compound	symmetry	case	method	result	experimental value
In2O3: In2O3 with 1 Al, 1 N and 2 H added, and 1 In removed, in charge state −1, structure 3f11c4	-	-	PBEsol	energy relative to the initial configuration -2.89 eV	-
high-k/metal gate stack of TiC, 2.8 nm HfO₂ and 0.6 nm interfacial SiO₂ with 3 Ta at the cap plane, 3 atom(s) missing from the O plane and 4 missing from the contact plane	-	-	DFT-PBE	work of separation (WoS) 9.80 J m⁻²	-
Rb2LiAlCl6	Fm-3m	-	r²SCAN+rVV10	calculated bandgap energy 4.85 eV	-
MgO: MgO with 1 B and 2 H added, and 1 Mg removed, in charge state +1, structure f3e6eb	-	-	PBEsol	energy relative to the initial configuration -1.81 eV	-
Pd₃Tl	Pm3̄m, no. 221	-	DFT-r2SCAN	atomic volume 16.6 Å³ per atom	Pd3Tl (I4/mmm): volume = 16.11 Å³/atom (diffraction)
ThMnGe	P4/nmm, no. 129	(001) surface plane	PET-MAD, on a structure that it relaxed and DFT didn't	adsorption energy of atomic carbon with the structure optimized and evaluated by a machine-learning potential 2.91 eV	-
orthorhombic Ca2Si	Pnma	-	DFT-r2SCAN	net magnetization 0.00 Bohr magnetons per atom	-
W₂MoSe₆	Cmcm, no. 63	-	DFT-HSE06	calculated bandgap energy 1.48 eV	-
Hg₂PtCl₇	P1̄, no. 2	-	r²SCAN+rVV10	calculated Eg^dir 1.01 eV	-
ordered IrIn₀.₂Ga₀.₈	P4/mmm, no. 123	-	DFT-r2SCAN	bulk modulus B 230 GPa	-
MgSO4	R-3c	-	DFT-HSE06	calculated Eg^dir 7.56 eV	-
Pt₃Au/Ir/Ru(0001) under −1% strain at 150 °C	-	-	PBE	εd -2.59 eV; min. ΔEex with the 2nd layer 1.00 eV; Ead of CO -1.28 eV; frequency of the M–CO stretching mode for atop-bound CO 487 cm^-1	-